Simulation summary

Task: estimate the GFN1-xTB (tight binding) result for SnGe7 [Pmm2] ((001) plane strained biaxially by -0.8%).
Answer: theoretical bandgap 0.00 eV
When SnGe7 (alloy, Fd-3m) is measured, the band gap is 0.46 eV (film, 295 K, photoluminescence peak).

Q: What does HSE03 give for GeC [P3m1]?
A: The theoretical bandgap is 2.47 eV.

Q: What does DFT (PBE) give for Ni3Pd3FeMn [P4mm] ((001) plane strained biaxially by -1.5%)?
A: The theoretical bandgap is 0.00 eV.

Q: What does GW (G₀W₀@LDA) give for fluorite-type SrCl2 [Fm-3m]?
A: The theoretical bandgap is 7.71 eV.
In experiments on it, the band gap is 7.5 eV (Cl K and L2).

Q: What does DFT (PBEsol) give for Re2V2TaSc [Imm2] (P = 8 GPa)?
A: The theoretical bandgap is 0.00 eV.

Q: What does HSE06 hybrid DFT give for ZrAlYO5 [Amm2] (P = 6 GPa)?
A: The theoretical bandgap is 5.16 eV.

Q: What does B3PW91 give for Sn2S3Te [C2] (P = 1 GPa)?
A: The theoretical bandgap is 2.53 eV.

Task: estimate the PBE+U result for TaAlO4 [Cmc2_1].
Answer: theoretical bandgap 3.27 eV

Task: estimate the rVV10 result for Ge3BrI5 [P3m1].
Answer: theoretical bandgap 1.64 eV

Task: estimate the PBE+D3(BJ) result for GaAgSeTe [P3m1] (ε_[0001] = -0.8%, uniaxial).
Answer: theoretical bandgap 0.00 eV

Task: estimate the HSE06 hybrid DFT result for ZnGeN2 [P3m1] (fixed ZnSiN2 cell).
Answer: theoretical bandgap 1.01 eV
Measurements on ZnGeN2 (Pna21) find a band gap of 3.4 eV (vapor-liquid-solid grown, photoluminescence).

Q: What does AM05 give for NbTaK2O6 [Fm-3m]?
A: The theoretical bandgap is 1.75 eV.
Experiment gives KTa0.5Nb0.5O3 (alloy) a band gap of 3.6 eV.